formula	symmetry	system	functional	remark	result	measured
orthorhombic HfCaO₃	Pnma, orthorhombic	H interstitial	derived from HSE06, and from the study of a defect (r²SCAN, against HSE06's band edges)	-	formation energy of H⁺ at hydrogen's donor level 2.34 eV	-
Rb3K3Sn2O3I4	P-3m1	-	r²SCAN+rVV10	-	formation energy -1.65 eV/atom	-
Ag2Ga2Te3S	C2	(11-1) surface	r²SCAN+rVV10	-	surface energy 0.43 J/m2	-
Ta₅Sb₄	I4/m, tetragonal	-	r²SCAN	-	shear modulus 58 GPa; Young's modulus 148 GPa	-
ZnSrSb₂	Pnma, orthorhombic	-	r²SCAN+rVV10	-	volume 27.6 Å³/atom	volume = 28.08 Å³/atom (diffraction)
Fe₅Mn₂O₂N₆	R3m, rhombohedral	-	r²SCAN	-	formation energy -0.52 eV/atom	-
Mg₃Te₂Se	Cc, monoclinic	-	r²SCAN+rVV10	-	volume 30.7 Å³/atom	-
Hg₂Ag₃Sc	C2/m, monoclinic	(001) surface, sites: 1	RPA, on RPBE's structures	-	adsorption energy of H in the RPA 0.41 eV	-
SrGeF₆	R-3, rhombohedral	-	G0W0 with spin-orbit coupling	-	calculated band gap 10.98 eV	-
SnOs₂Ti₃O	Fd-3m, cubic	(210) surface	r²SCAN	-	surface energy 1.81 J/m2	-
Ca2Ta3N6	P63/mcm	(0001) surface	r²SCAN	perhaps lowered by a distortion	surface energy 0.62 J/m2	-
Cu4GaTi3Ru4O24	Immm	-	r²SCAN	-	volume 10.2 Å³/atom	-